r²SCAN gives TiV2Nb2Cr2 (C2/m) a volume of 15 Å³ per atom.
PBEsol gives Au3Sb2 (Ibam, orthorhombic) a volume of 22 Å³ per atom.
SevenNet-l3i5 (machine-learned potential) gives Mg2Pd5Ag5 (C2/m) a volume of 17 Å³ per atom.
revPBE0 gives CaHgO2 (C2/m, monoclinic) a volume of 18 Å³ per atom.
PET-OMat-S (machine-learned potential) predicts that V6Mo (P-1, triclinic) has a volume of 14 Å³ per atom.
SevenNet-l3i5 (machine-learned potential) gives V2CrRh5 (Amm2) (remark: not the ground state) a volume of 14 Å³ per atom.
MACE-MPA-0 (machine-learned potential) gives Sc4Ga2Ge3O15 (Cc, monoclinic) a volume of 13 Å³ per atom.
HSE06 gives cassiterite (SnO2) a volume of 12 Å³ per atom. In the lab, it shows a volume of 11.92 Å³/atom (diffraction).
r²SCAN predicts that rock-salt LaAs (Fm-3m) has a volume of 30 Å³ per atom. In the lab, LaAs (Fm-3m) shows a volume of 29.09 Å³/atom (diffraction).
r²SCAN+SOC predicts that Y3CBi (P63/mmc, hexagonal) has a volume of 24 Å³ per atom.
EAM (force field) predicts that W3Mo3Al2 (R32, rhombohedral) has a volume of 17 Å³ per atom.
PBEsol predicts that Nb3Ta2N5 (Cm, monoclinic) has a volume of 11 Å³ per atom.
PBEsol predicts that InNbO4 (I41/a) has a volume of 11 Å³ per atom. In experiments on InNbO4 (P2/c), the volume is 11.96 Å³/atom (diffraction).
PBEsol gives Zr6Mo3W (Amm2, orthorhombic) (remark: doubtful: it relaxed to a cell whose proportions differ from the given one's by over 8%) a volume of 19 Å³ per atom.
GFN1-xTB (tight binding) predicts that ZrV2N4 (Cmcm) (remark: doubtful: it relaxed to a cell whose proportions differ from the given one's by over 8%) has a volume of 8 Å³ per atom.
SevenNet-0 (machine-learned potential) gives Ti3Fe2Ga (P4/mmm, tetragonal) a volume of 14 Å³ per atom.
MACE-MPA-0 (machine-learned potential) gives RbNa2AsO4 (I222, orthorhombic) a volume of 17 Å³ per atom.
SevenNet-l3i5 (machine-learned potential) gives cubic ZnO2 a volume of 10 Å³ per atom.
PBEsol+D3(BJ) predicts that Cs3KRb2S6 (Imm2) has a volume of 35 Å³ per atom.
HSE06 gives RhPd4Pt4 (Cm, monoclinic) a volume of 15 Å³ per atom.
PET-OMat-S (machine-learned potential) gives PbSnTe2 (R3m, rhombohedral) a volume of 36 Å³ per atom.
r²SCAN predicts that Cu4Zn2Si2TeSe7 (P1, triclinic) has a volume of 22 Å³ per atom.
PBEsol gives CoPd4 (C2/m, monoclinic) (remark: doubtful: it relaxed to a cell whose proportions differ from the given one's by over 8%) a volume of 14 Å³ per atom.
PET-OMAD-S (machine-learned potential) gives Y2PtSi (P21/m, monoclinic) a volume of 22 Å³ per atom.